Computed values

When Nd2MgSiO6 [R-3] is calculated with r2SCAN meta-GGA, the average volume per atom is 10.8 Å3/atom.
When monoclinic Ni4B3 [P21/c] is calculated with r2SCAN meta-GGA, the G-modulus is 96 GPa and the tensile modulus is 256 GPa.
We ran r2SCAN meta-GGA on IrPt6Ge [Fm-3m] and found that its formation energy from the elements is -0.07 eV atom⁻¹.
We ran r²SCAN+rVV10 on trigonal CF [P-3m1] and found that its formation energy from the elements is -0.96 eV atom⁻¹.
When orthorhombic CdHg2Se2S [Cmc21] is calculated with HSE06+D3, the average volume per atom is 26.9 Å3/atom.
When trigonal InGeO3 [P-31m] is calculated with r2SCAN meta-GGA, the average volume per atom is 14.6 Å3/atom.
When triclinic Mo3P4O14 [P-1] is calculated with r2SCAN meta-GGA, the bulk modulus B0 is 86 GPa.
We ran r2SCAN meta-GGA on trigonal Pd2MnBa2 [P-3m1] and found that its largest site-resolved magnetic moment is 4.16 Bohr magnetons, its saturation magnetization is 0.00 T, its magnitude of the spin polarization at the Fermi level is 0.00 % and its energy change from FM to the most stable non-FM ordering is -80 meV per magnetic atom.
When the point defect H_{i} in monoclinic Zn9Ni3Zr [C2/m] is calculated with r2SCAN meta-GGA, the binding energy (BE) of one additional H atom is 0.00 eV, the volume change on inserting one H atom is 2.4 Å³ and the change in total cell magnetisation on addition of one hydrogen atom is 0.00 Bohr magnetons.
When tetragonal TaBO4 [I41/a] is calculated with a fit to the RPA's screening (on r²SCAN's bands), the reciprocal screening length is 1.56 Å⁻¹.
When monoclinic V4Mn3Ni3O16 [C2] is calculated with r²SCAN+U, the formation energy from the elements is -2.10 eV atom⁻¹.
We ran r2SCAN meta-GGA on trigonal PrCeF6 [P321] (remark: 4f levels left out) and found that its computed band gap Eg is 1.01 eV.
We ran r2SCAN meta-GGA on the (111) face of cubic TaBa2TlO6 [Fm-3m] (remark: may be polar) and found that its surface energy σ is 1.38 J m-2.
When monoclinic SrTeO3 [P21/m] is calculated with r²SCAN+rVV10, the magnetic moment per atom is 0.00 μB/atom.
When SrZn12 [Ima2] is calculated with r2SCAN meta-GGA, the calculated density is 6.68 g/cc, the energy relative to competing phases is 70 meV per atom, the energy of cohesion is 1.65 eV atom⁻¹ and the density of states at the Fermi level is 0.27 per eV per atom.
When CaFe4Pt2 [P42/mnm] is calculated with r2SCAN meta-GGA, the G-modulus is 40 GPa and the tensile modulus is 108 GPa.
We ran rev-vdW-DF2 on orthorhombic N2O [Pnma] and found that its formation energy from the elements is 0.02 eV atom⁻¹.
We ran r2SCAN meta-GGA on orthorhombic CuIrGe2 [Pmc21] and found that its average volume per atom is 15.2 Å3/atom.
In the lab, Pb2TeO5 (C2/c) shows a volume of 14.66 Å³/atom (diffraction). When monoclinic Pb2TeO5 [C2/c] is calculated with r²SCAN+rVV10, the average volume per atom is 14.8 Å3/atom.
When monoclinic Co8TeO32S7 [Pm] is calculated with r²SCAN+U, the average volume per atom is 11.4 Å3/atom.
When orthorhombic BiTlO3 [Pca21] is calculated with HSE06 hybrid DFT, the computed direct band gap is 1.81 eV.
We ran the Bethe-Salpeter equation (on r²SCAN's bands, from HSE06's gap) on Na6LiAl3Ge2O12 [P1] (gap: HSE06) and found that its first bright exciton energy (based on the HSE06 gap) is 3.93 eV.
When Hf3SnO2(AsO4)4 [Cm] is calculated with r2SCAN meta-GGA, the calculated density is 5.72 g/cc, the energy relative to competing phases is 17 meV per atom and the energy of cohesion is 5.49 eV atom⁻¹.
When rhombohedral GaNi3Y2 [R-3m] is calculated with r2SCAN meta-GGA, the calculated density is 7.30 g/cc, the energy relative to competing phases is 59 meV per atom, the energy of cohesion is 4.63 eV atom⁻¹ and the density of states at the Fermi level is 0.65 per eV per atom.
We ran r2SCAN meta-GGA on InZr2N MAX phase and found that its bulk modulus B0 is 143 GPa.
We ran r2SCAN meta-GGA on monoclinic Y2La4O9 [C2/m] and found that its G-modulus is 30 GPa and its tensile modulus is 83 GPa.
When the point defect v_{Rb} in cubic BeRb2SiO4 [F-43m] is calculated with the study of a defect (r²SCAN, against HSE06's band edges, with one trapped carrier's self-interaction removed), the defect formation energy (DFE) with EF at the center of the band gap, under defect-favoring growth conditions is -1.59 eV.
When the (123) surface of Nb10ZnAl4 [I4/m] is calculated with r2SCAN meta-GGA, the surface energy σ is 1.89 J m-2.
When the (011) surface of Cu3SbS3 [Pnma] is calculated with r²SCAN+rVV10, the surface energy σ is 0.53 J m-2.
We ran r2SCAN meta-GGA on D022 Pd3Nb [I4/mmm] and found that its computed band gap Eg is 0.00 eV.
We ran r2SCAN meta-GGA on Y5TaN6 [C2/c] and found that its γ (most stable face and termination) is 1.39 J m-2.
We ran r2SCAN meta-GGA on triclinic Ge7Si9 [P1] and found that its formation energy from the elements is 0.01 eV atom⁻¹.